Simulation summary

HSEsol run on ordered Sr0.5Ca0.5S (space group P4/mmm) finished: net spin moment = 0.00 Bohr magnetons per atom
r2SCAN+U run on molybdenum pentoxide (space group Cmmm) finished: net spin moment = 0.29 Bohr magnetons per atom
PBE run on Mn5Ir4Pd (space group P4/mmm) finished: net spin moment = 0.00 Bohr magnetons per atom
r2SCAN run on B2 FeCo finished: net spin moment = 2.41 Bohr magnetons per atom; vs experimental value: net moment = 2.42 μB/atom (at room temperature, by vibrating sample magnetometry, on an annealed powder)
r2SCAN+D3 run on Mg(OH)2 (space group Pna21) finished: net spin moment = 0.00 Bohr magnetons per atom
r2SCAN run on Fe2 Ir1 (space group P-3m1) finished: net spin moment = 2.33 Bohr magnetons per atom
r2SCAN+rVV10 run on CsCu3TiS4 (space group P2) finished: net spin moment = 0.00 Bohr magnetons per atom
r2SCAN run on Cu3 Mg5 Sc1 (space group C222) finished: net spin moment = 0.06 Bohr magnetons per atom
optB86b-vdW run on I8 Pt1 Te1 (space group C2) finished: net spin moment = 0.00 Bohr magnetons per atom
r2SCAN+U run on K2AuCrF6 (space group P-3m1) (remark: the magnetic order is undecided) finished: net spin moment = 0.30 Bohr magnetons per atom
r2SCAN+U run on K2NiCoF6 (space group P4/mmm) finished: net spin moment = 0.00 Bohr magnetons per atom
r2SCAN run on Al1 Ni1 Pt2 (space group Fm-3m) finished: net spin moment = 0.11 Bohr magnetons per atom